With GGA-PBEsol, we obtain for WC-type MoP (remark: doubtful: it includes the strain energy of another functional's geometry) a formation energy per atom of -0.8 eV/atom.
With r²SCAN, we obtain for ordered Ge$_{4.5}$Si$_{12.5}$P [Cm, no. 8] (close pair) a shortest P–P distance of 2.958 Å.
With SevenNet-l3i5 (machine-learned potential), we obtain for TiMoN [Imma] a lowest zone-center optical phonon frequency (negative if imaginary) of 135.2 cm⁻¹.
With GGA-PBE, we obtain for a (1 1 0)-oriented surface of ZnTe (10.9 Å film) a calculated minimum vertical band gap of 1.602 eV. Measurements on bulk ZnTe (F-43m) find a band gap of 2.26 eV (298 K).
With GGA-PBE, we obtain for TiCrN$_2$ [P4/mmm, no. 123] a net spin moment of 0.6 μ_B/atom.
With GGA-PBEsol, we obtain for a (1 1 1)-oriented surface of AuCu3-type LaTl$_3$ (8.3 Å film) a work function of 3.6 eV.
Calculations on a (0 1 0)-oriented surface of ordered Ta$_{0.25}$Nb$_{0.75}$As$_{0.25}$P$_{0.75}$ [Cm, no. 8] (8.4 Å film) with GGA-PBEsol yield a work function of 4.6 eV.
Calculations on ZrSnS$_4$ [P2/m, no. 10] with r²SCAN+D3(BJ) yield a V/N of 23 Å3/atom.
With GGA-PBE, we obtain for the (111) surface of L12 Fe3Ga [Pm-3m] (6.3 Å film) a γ$_{surf}$ of 1.9 J/m².
Calculations on a neutral oxygen-site vacancy (V$_{O}$) (next to 4 Sn) in Sn$_3$ZnO$_4$ [Pmm2, no. 25] (32-atom cell, from the pure elements) with PBEsol+D3 (remark: doubtful: it includes the strain energy of another functional's geometry) yield a ΔE$_f$ of 4.3 eV.
With r²SCAN+rVV10, we obtain for a phosphorus-on-germanium substitution (P$_{Ge}$) (site 2 of 3) in ordered Si$_{0.5}$Ge$_{0.5}$ [P-3m1, no. 164] (1 in 24) (remark: doubtful: the moment doesn't fit the electron count, so bands are partly filled on this k-mesh) a calculated electronic gap between occupied and empty levels of 0.000 eV.
With BLYP, we obtain for ordered Zr$_{0.5}$Ti$_{0.5}$Si [P2$_1$/m, no. 11] an average DOS within approximately ±0.2 eV of the Fermi level of 0.296 states/eV per atom.
With r²SCAN, we obtain for MnCoPd6 [P4/mmm] an average DOS within approximately ±0.4 eV of the Fermi level of 0.738 states/eV per atom, a spin polarisation near the Fermi level of -30.46 % and a largest single-site spin moment (m$_{max}$) of 4.068 Bohr magnetons.
With PET-OMAD-S (machine-learned potential), we obtain for a (1 1 1)-oriented surface of cubic Mg$_2$Ge (18.4 Å film) a γ$_{surf}$ of 0.6 J/m².
Calculations on the (11-20) surface of In2GaSb3 [P3m1] (9.0 Å film) with PET-OMAD-S (machine-learned potential) yield a γ$_{surf}$ of 0.4 J/m².
With RPBE, we obtain for a gallium-on-germanium substitution (Ga$_{Ge}$) in GeSi$_2$N$_4$ [P2$_1$/m, no. 11] (1 in 4) (remark: doubtful: it includes the strain energy of another functional's geometry) a substitution energy of 1.1 eV.
Calculations on a (10-10)-oriented surface of hexagonal Pt$_2$Si (5.6 Å film) with LDA yield an average DOS within approximately ±0.2 eV of the Fermi level of 0.393 states/eV per atom.
Calculations on a (111) film of AuIn2 (about 11 Å thick, with Sn for the outermost In) with GGA-PBEsol (remark: doubtful) yield an average DOS within approximately ±0.2 eV of the Fermi level of 0.406 states/eV per atom.
Calculations on MnCoFe4O8 [F-43m] with GGA-PBE (remark: doubtful) yield a net spin moment of 0.9 μ_B/atom. As measured, Co0.5Mn0.5Fe2O4 (Fd-3m) has a saturation moment per atom of 0.53 μB (nanostructure, 4.2 K, VSM to 12 T).
With HSE03, we obtain for Si$_2$GeO$_6$ [C222, no. 21] a calculated bandgap energy of 6.4 eV.
With r²SCAN, we obtain for a (11-20)-oriented surface of Na$_3$YCl$_6$ [R-3, no. 148] (14.1 Å film) an EA of 2.2 eV.
Calculations on a neutral copper interstitial defect (Cu$_{i}$) in ordered Hg$_{0.5}$Cd$_{0.5}$Se$_{0.5}$Te$_{0.5}$ [Pmm2, no. 25] (32-atom cell, from the pure elements) with GGA-PBE yield a ΔE$_f$ of 1.1 eV.
Calculations on an antimony-on-tungsten substitution (Sb$_{W}$) in NbWSe$_4$ [P-6m2, no. 187] (1 in 4) with PBE+D3(BJ) yield a lattice parameter a of 3.440 Å, a c lattice constant of 12.48 Å, an average distance from the impurity site to the 6 nearest atoms of 2.712 Å and a lattice volume change on a per-atom basis of 4.128 %.
With GGA-PBEsol, we obtain for a (1 0 0)-oriented surface of KAgTe [P4/nmm, no. 129] (9.4 Å film) an IP of 3.5 eV.
With WC, we obtain for ZrPtSi2 [Pmn21] (remark: doubtful: it includes the strain energy of another functional's geometry) a formation energy per atom of -0.8 eV/atom.
Calculations on a neutral arsenic-site vacancy (V$_{As}$) in AlAs [I-4m2, no. 119] (under -1% of biaxial strain in the (001) plane, 32-atom cell) with GGA-PBEsol yield a mean radial displacement of the defect's first coordination shell (positive outward) of -0.318 Å and a largest displacement of a host atom of 0.419 Å.
Calculations on a (1 0 0)-oriented surface of TaNiSi$_2$ [Pmn2$_1$, no. 31] (6.1 Å film) with GGA-PBE yield a γ$_{surf}$ of 1.2 J/m².
With LDA, we obtain for TiCrCl6 [C2] a net spin moment of 0.5 μ_B/atom.
Calculations on a (1 1 0)-oriented surface of K$_2$RbCl$_3$ [I4/mmm, no. 139] (9.5 Å film) with GGA-PBEsol yield an EA of 1.2 eV.
With revPBE, we obtain for LaAlNb$_2$O$_8$ [Cm, no. 8] (remark: doubtful: it includes the strain energy of another functional's geometry) a formation energy per atom of -2.7 eV/atom.
With PW91, we obtain for InAg$_2$AuO$_2$ [P2$_1$/m, no. 11] a calculated bandgap energy of 0.0 eV.
With GGA-PBEsol, we obtain for InGaNAs [P3m1] (remark: without LO-TO splitting) a top zone-centre optical mode of 538 cm⁻¹.